Simulation summary

Formula & Space group & System & Functional & Remark & Result & experiment \\
\hline
InAlN2 & P3m1 & +3% uniaxial strain along [0001], other dimensions held & HSE06 & - & calculated smallest direct gap 1.486 eV & Al0.5In0.5N (alloy, wurtzite, P63mc): optical gap = 2.56 eV (film, sputtered on sapphire, degenerate n-type 10^20-10^21 cm-3, Burstein-Moss shifted) \\
KNaCr2Se4 & C2/m & spins alternating (010) planes & HSEsol & - & largest spin moment on one atom 3.080 μB & - \\
HfZr3Se8 & P-43m & - & PBEsol & - & mean electron mass 0.22 m_e & - \\
CdZnTe2 & P3m1 & - & PBE+D3(BJ) & - & mean electron mass 0.07 m_e & - \\
BiVTe3 & - & sheet & r2SCAN+D3(BJ) & - & largest spin moment on one atom 2.224 μB & - \\
α-strontium & - & - & AM05 & - & calculated band gap 0.00 eV & band gap = 0 eV (fcc, a metal, no gap) \\
SrCaTi2O6 & Fm-3m & - & PBE & doubtful: it includes the strain energy of another functional's geometry & energy of formation -3.08 eV/atom & - \\
CoAg & P3m1 & -0.5% biaxial strain in the (0001) plane & optB88-vdW & - & net moment 0.81 μB/atom & - \\
SrBaHfSnO6 & P4/mmm & - & MACE-MPA-0 (machine-learned potential) & - & elastic constant C44 81.62 GPa; Poisson's ratio (Hill average) 0.244; longitudinal speed of sound in a polycrystal 6.109 km/s; transverse speed of sound in a polycrystal 3.557 km/s; elastic Debye temperature 483.1 K & - \\
cesium hexaiodostannate(IV) & Fm-3m & - & PBEsol & - & volume 42.9 Å³/atom & volume = 43.67 Å³/atom (293 K, diffraction) \\
Mn2P2S3Se3 & Cm & -0.5% biaxial strain in the (001) plane & rev-vdW-DF2 & - & calculated smallest direct gap 0.793 eV & - \\
LuCo3B2 & P6/mmm & on the lattice of ScCo3B2 & WC & - & net moment 0.00 μB/atom & - \\
Ag2I3 & R-3c & - & r2SCAN & - & density of states within about 0.2 eV of the Fermi level 1.080 states/eV per atom & - \\
In2AsN & P-4m2 & -1% biaxial strain in the (001) plane & PBE+D3(BJ) & doubtful & density of states within about 0.2 eV of the Fermi level 0.151 states/eV per atom & - \\
GaAl6NAs6 & Cm & - & rSCAN & - & calculated smallest direct gap 1.085 eV & - \\
YGaN2 & P4/mmm & at 3 GPa & PET-OMAD-S (machine-learned potential) & - & elastic constant C44 108.2 GPa & - \\